Calculated properties

Experiment gives unstrained CdSnO3 (Pnma) a band gap of 3.0 eV (powder).
Task: estimate the DFT-HSE06 result for CdSnO3 (R-3c) (-1% biaxial strain in the (0001) plane).
Answer: theoretical band gap 2.57 eV

Task: estimate the r²SCAN+rVV10 result for hexagonal Mg2Ni (+2.25% [11-20]/[1-100] shear strain).
Answer: density of states within about 0.4 eV of the Fermi level 0.477 states/eV per atom

Q: What does DFT-r2SCAN give for orthorhombic CdSnS2 (Pmmm) (constrained to the SnPbS2 lattice)?
A: The density of states within about 0.4 eV of the Fermi level is 0.055 states/eV per atom.

Task: estimate the DFT-PBEsol result for monoclinic Ca2IrGaO6 (C2/m) (under biaxial strain of -0.75% in the (010) plane).
Answer: net moment 0.16 μB per atom

Task: estimate the MS-PBEl result for hexagonal Mg2NiAl (P63/mmc) (+1.5% axial strain in the [1-100] direction).
Answer: density of states within about 0.2 eV of the Fermi level 0.347 states/eV per atom

Q: What does DFT-PBEsol give for tetragonal Ba2IrRhNb2F2 (P-4m2)?
A: The energy of formation is -1.09 eV per atom.

Q: What does DFT-PBEsol give for layered perovskite distrontium titanate (under biaxial strain of +1% in the (001) plane)?
A: The hole mass (harmonic mean over directions) is 1.467 m_e, the energy relative to the unstrained cell is 2.044 meV/atom and the mean in-plane stress, positive in tension is 2.595 GPa.

Q: What does PET-OMat-S (machine-learned potential) give for hexagonal HfMoSi (P-62m)?
A: The elastic constant C44 is 111.8 GPa, the Poisson's ratio (Hill average) is 0.287, the longitudinal speed of sound in a polycrystal is 5.461 km/s, the transverse speed of sound in a polycrystal is 2.986 km/s and the elastic Debye temperature is 389.0 K.

Task: estimate the DFT-PBEsol result for Ir2CoZn (C2/m) (spins 120° spiral).
Answer: theoretical band gap 0.00 eV

Task: estimate the DFT-HSE06 result for trigonal BaSrHg2Sb2 (P-3m1) (external pressure of 6 GPa).
Answer: theoretical band gap 0.00 eV

Q: What does PET-MAD-S 1.6 (machine-learned potential) give for tetragonal Zr3Pd4P4 (I-42m)?
A: The lowest optical phonon at the zone centre (negative if imaginary) is -64.80 cm⁻¹.

Q: What does MN12-SX give for tetragonal Cs2InCl5 (P4/mmm) (+1% axial strain in the [100] direction)?
A: The theoretical band gap is 3.82 eV.